Calculated properties

crystal  symmetry  case  expt.  functional  remark  theoretical energy gap [eV]
(100) orthorhombic Pt3Si surface  -  11.0 Å thin film  -  hybrid DFT (HSE06)  -  0.00
GeBiGaTe4  R3m  -  -  DFT (LDA)  -  0.00
Rb2PtH6  Fm-3m  (110) surface, 6.0 Å film  -  hybrid DFT (HSE06)  -  5.01
Tm2Si2O7  C2/m  (110) surface, 5.3 Å film  -  DFT-PBEsol  not the ground state; doubtful: the gap is so narrow that the bands may be crossed or inverted  0.02
(100) NiNbGe2 surface  P4/nmm  11.0 Å thin film  -  HSE12s  -  0.00
(001) CoNiSi surface  Pnma  14.0 Å thin film  -  HISS  -  0.00
(101) Ca3Ga2O6 surface  I4/mmm  3.7 Å thin film  -  HSE12  -  4.17
B31 RhGe  -  -  band gap 0 eV (a metal, no gap)  optB88-vdW  -  0.00